Sc$_2$PdB$_3$C$_3$Bi (R3, rhombohedral), temperature: 300 / hybrid DFT (HSE06) / largest eigenvalue of the κ$_l$ tensor at 300 K (HSE06 + BTE) 27.69 W m⁻¹ K⁻¹ / average lattice thermal conductivity without isotope scattering at 300 K from the Boltzmann transport equation using HSE06 24.84 W m⁻¹ K⁻¹ / four-phonon scattering rate normalized to the total rate for heat-carrying phonons at 300 K (BTE at the HSE06 level) 4.8 % / Λ$_{50}$ at 300 K (phonon BTE, HSE06) 23.5 nm / lattice contribution to the a-axis thermal conductivity at 300 K (HSE06 + BTE) 27.69 W m⁻¹ K⁻¹ / lattice thermal conductivity along the b axis at 300 K from the Boltzmann transport equation with HSE06 27.69 W m⁻¹ K⁻¹
ordered InAs$_{0.5}$P$_{0.5}$ (P-4m2, tetragonal), temperature: 300 / hybrid DFT (HSE06) / largest eigenvalue of the κ$_l$ tensor at 300 K (HSE06 + BTE) 48.46 W m⁻¹ K⁻¹ / average lattice thermal conductivity without isotope scattering at 300 K from the Boltzmann transport equation using HSE06 47.58 W m⁻¹ K⁻¹ / four-phonon scattering rate normalized to the total rate for heat-carrying phonons at 300 K (BTE at the HSE06 level) 28.6 % / Λ$_{50}$ at 300 K (phonon BTE, HSE06) 1417.4 nm / lattice contribution to the a-axis thermal conductivity at 300 K (HSE06 + BTE) 48.46 W m⁻¹ K⁻¹ / lattice thermal conductivity along the b axis at 300 K from the Boltzmann transport equation with HSE06 48.46 W m⁻¹ K⁻¹
wurtzite GaP, temperature: 300 / hybrid DFT (HSE06) / largest eigenvalue of the κ$_l$ tensor at 300 K (HSE06 + BTE) 116.55 W m⁻¹ K⁻¹ / average lattice thermal conductivity without isotope scattering at 300 K from the Boltzmann transport equation using HSE06 126.12 W m⁻¹ K⁻¹ / four-phonon scattering rate normalized to the total rate for heat-carrying phonons at 300 K (BTE at the HSE06 level) 19.6 % / Λ$_{50}$ at 300 K (phonon BTE, HSE06) 1199.0 nm / lattice contribution to the a-axis thermal conductivity at 300 K (HSE06 + BTE) 116.55 W m⁻¹ K⁻¹ / lattice thermal conductivity along the b axis at 300 K from the Boltzmann transport equation with HSE06 116.55 W m⁻¹ K⁻¹; vs expt.: GaP (F-43m): thermal conductivity = 110 W/(m K) (300 K)
rhombohedral perovskite LaAlO$_3$, temperature: 300, grain: 20 / hybrid DFT (HSE06) / largest eigenvalue of the κ$_l$ tensor at 300 K (HSE06 + BTE) 10.56 W m⁻¹ K⁻¹ / average lattice thermal conductivity without isotope scattering at 300 K from the Boltzmann transport equation using HSE06 9.00 W m⁻¹ K⁻¹ / four-phonon scattering rate normalized to the total rate for heat-carrying phonons at 300 K (BTE at the HSE06 level) 11.0 % / Λ$_{50}$ at 300 K (phonon BTE, HSE06) 3.9 nm / lattice contribution to the a-axis thermal conductivity at 300 K (HSE06 + BTE) 8.21 W m⁻¹ K⁻¹ / lattice thermal conductivity along the b axis at 300 K from the Boltzmann transport equation with HSE06 8.21 W m⁻¹ K⁻¹; vs expt.: thermal conductivity = 9 W/(m K) (295 K)
CsSrAsO$_3$ (P2$_1$3, cubic), temperature: 300 / hybrid DFT (HSE06) / largest eigenvalue of the κ$_l$ tensor at 300 K (HSE06 + BTE) 0.62 W m⁻¹ K⁻¹ / average lattice thermal conductivity without isotope scattering at 300 K from the Boltzmann transport equation using HSE06 0.62 W m⁻¹ K⁻¹ / four-phonon scattering rate normalized to the total rate for heat-carrying phonons at 300 K (BTE at the HSE06 level) 15.9 % / Λ$_{50}$ at 300 K (phonon BTE, HSE06) 15.7 nm / lattice contribution to the a-axis thermal conductivity at 300 K (HSE06 + BTE) 0.62 W m⁻¹ K⁻¹ / lattice thermal conductivity along the b axis at 300 K from the Boltzmann transport equation with HSE06 0.62 W m⁻¹ K⁻¹